{"formula": "Ca4YSe5", "sg": "#139", "case": "(110) slab, film 11.6 angstroms in thickness", "xc": "GGA-PBEsol", "calculated bandgap energy [eV]": 0.00}
{"formula": "TiPtSi2", "sg": "#31", "case": "(010) slab, film 16.7 angstroms in thickness", "xc": "BEEF-vdW", "calculated bandgap energy [eV]": 0.00}
{"formula": "HfS2Br2", "sg": "#12", "case": "nanosheet, thickness 1 layer", "xc": "HSE06+D3", "calculated bandgap energy [eV]": 2.76}
{"formula": "Co8Ga", "sg": "#139", "case": "(001) slab, film 3.5 angstroms in thickness", "xc": "HISS", "calculated bandgap energy [eV]": 0.00}
{"formula": "Ca2Cu3Zn", "sg": "#194", "case": "(10-10) slab, film 9.2 angstroms in thickness", "xc": "HSE", "calculated bandgap energy [eV]": 0.00}
{"formula": "RuRh4Al5", "sg": "#123", "case": "(101) slab, film 8.7 angstroms in thickness", "xc": "r²SCAN", "calculated bandgap energy [eV]": 0.00}
{"formula": "CuSe2Cl", "sg": "P21/c", "case": "sheet, 1 layer", "lab value": "bulk CuSe2Cl (P21/c): band gap 1.45 eV", "xc": "HSE06+D3(BJ)", "calculated bandgap energy [eV]": 1.81}
{"formula": "ordered CdAl0.5In1.5O4", "sg": "#166", "xc": "TPSS", "calculated bandgap energy [eV]": 1.34}
{"formula": "Zr4N3O", "sg": "#65", "xc": "HSE", "calculated bandgap energy [eV]": 0.00}
{"formula": "SrAgSBr", "sg": "#129", "xc": "HSE", "calculated bandgap energy [eV]": 1.89}
{"formula": "Pd8Sn3", "sg": "C2/m", "xc": "HSE", "calculated bandgap energy [eV]": 0.00}
{"formula": "BaTiF6", "sg": "#166", "xc": "r²SCAN", "calculated bandgap energy [eV]": 5.05}